Calculated properties

We ran r2SCAN on hexagonal silicon dioxide in P6$_2$22 (uniaxial strain ∥ [0001]: +2%) and found that its calculated direct band gap is 6.375 eV. Experiment gives unstrained SiO2 (P42/mnm) an optical gap of 8.75 eV (single crystal, 290 K, optical absorption threshold).

When epsilon-indium monoselenide ((0001) in-plane biaxial strain of +2%, no out-of-plane cell relaxation) is calculated with B3PW91, the calculated direct band gap is 1.025 eV. In the lab, unstrained InSe (P-6m2) shows a band gap of 1.31 eV (4 K, near-band-edge photoluminescence peak).

We ran GW (G0W0@PBEsol) on orthorhombic GeSi$_5$ in Imm2 (sheared by +3.6% between the [100] and [001] axes) and found that its calculated direct band gap is 1.525 eV.

When B2 cesium chloride (biaxial ε$_∥$ = -0.75%, (111) plane) is calculated with B3PW91, the calculated direct band gap is 7.173 eV. Experimentally, unstrained CsCl (Pm-3m) has a band gap of 8.1 eV.

When rhombohedral ordered Cd$_{0.5}$Zn$_{0.5}$Te in R3m (at a pressure of 2 GPa) is calculated with PBE, the calculated direct band gap is 0.754 eV.

When tetragonal tantala in I4/mmm (at a pressure of 5 GPa) is calculated with HSE06@PBE, the calculated direct band gap is 3.553 eV. Experiment gives Ta2O5 (Amm2) at ambient pressure a band gap of 4.0 eV (powder, diffuse reflectance).

When LT-TiPtGe is calculated with GW (G0W0@PBE), the calculated direct band gap is 2.238 eV.

We ran mBJ on monoclinic ordered RuGe$_{0.5}$Si$_{0.5}$ in P2$_1$ (uniaxial strain ∥ [010]: +1.6%) (remark: doubtful: the gap is so narrow that the bands may be crossed or inverted) and found that its calculated direct band gap is 0.310 eV. Measurements on unstrained RuGe0.5Si0.5 (alloy, P213) find a band gap of 0.2 eV (electrical transport).